Computed values

crystal & symmetry & case & functional & remark & cell volume per atom [Å3/atom] & observed \\
\hline
lanthanum lutetium oxide & #156 & +1.5% uniaxial strain parallel to [11-20] & PBEsol & - & 14.3 & - \\
CuBa2O2F2 & #139 & pressure: 8 GPa & r2SCAN & - & 14.8 & - \\
LuPtC2 & P4/nmm & - & HSE06 & - & 12.9 & - \\
PdKCsSe2 & #44 & - & LDA & - & 27.9 & - \\
Mo2Ti3 & #166 & - & r2SCAN & - & 16.3 & - \\
gamma-iron disilicide & - & +1.5% biaxial strain parallel to (111) & MACE-MPA-0 (machine-learned potential) & - & 13.3 & unstrained FeSi2 (P4/mmm): volume 12.47 Å³/atom (diffraction) \\
Bi2HgSn2 & #139 & - & r2SCAN & - & 36.3 & - \\
Co2Ru4NbTi & #25 & - & PBEsol & - & 13.1 & - \\
Ti4C5 & I4/m & - & GFN1-xTB (tight binding) & - & 10.6 & - \\
TaLaBa2O6 & #148 & +0.75% uniaxial strain parallel to [1-100] & HSE06 & - & 16.1 & - \\
ScOI & Pmmn & - & r²SCAN+D3(BJ) & - & 23.1 & - \\
C5H14ClN3 & #14 & pressure: 4 GPa & rVV10 & - & 7.2 & C5H14ClN3 (P21/c) at ambient pressure: volume 8.96 Å³/atom (143 K, diffraction) \\
CH3N3O2S & #2 & - & SevenNet-0+D3(BJ) (machine-learned potential) & doubtful: it relaxed to a cell whose proportions differ from the given one's by over 8% & 10.9 & volume 11.45 Å³/atom (120 K, diffraction) \\
ordered PbSnMg0.5Cd0.5S3 & #5 & - & PBEsol & - & 22.8 & - \\
Al2BiLuO6 & #123 & - & OFR2 & - & 10.2 & - \\
aluminium diboride & #191 & - & HSE06 & - & 8.5 & - \\
MoSe2 & P21/m & -3.6% biaxial strain in the (001) plane & r²SCAN+D3(BJ) & - & 20.5 & - \\
In2TeSe & P-3m1 & - & BEEF-vdW & - & 36.5 & - \\
Sn2FeNb6 & #189 & - & r2SCAN & - & 18.2 & - \\
ScCs2Br5 & #123 & - & MS0 & - & 41.8 & - \\
MnCo & #156 & -2.4% biaxial strain parallel to (10-10) & CHGNet 0.3.0 (machine-learned potential) & - & 10.3 & - \\
VGeO4 & #47 & - & PBEsol & - & 9.6 & - \\
FeCeGe2 & #63 & - & HSE12s & doubtful: it relaxed to a cell whose proportions differ from the given one's by over 8% & 17.7 & - \\
Nb3MoAs6 & Cm & at 12 GPa & r2SCAN & - & 17.1 & - \\
ordered Zr0.5Ti0.5S2 & #12 & - & LDA & - & 19.2 & - \\
bismuth orthoarsenate & #141 & - & HSE06 & - & 14.3 & BiAsO4 (P21/c): volume 13.35 Å³/atom (diffraction) \\
C2H3P & #36 & - & vdW-DF3-opt1 & - & 12.3 & - \\
NbZrAl4 & F-43m & - & PBEsol & - & 16.4 & - \\
C2H4O2SSe & Pc & - & HSE06+D3 & - & 12.0 & volume 11.87 Å³/atom (173 K, diffraction) \\
Mg2SnSe4 & Fd-3m & -0.8% biaxial strain in the (001) plane & HSE06 & - & 24.4 & - \\
PbCdSe2 & P63mc & -1.5% uniaxial strain along [11-20] & PET-OMAD-S (machine-learned potential) & - & 29.4 & - \\
NiCoFeMn & #47 & - & PBEsol & - & 10.6 & - \\